Simulation summary

Formula, Space group, Case, observed, Functional, Calculated energy gap [eV]
orthorhombic La4Se3O4, Amm2, -2.4% (010) biaxial strain, unstrained La4Se3O4 (Amm2): band gap 1.89 eV (diffuse reflectance), HISS, 2.11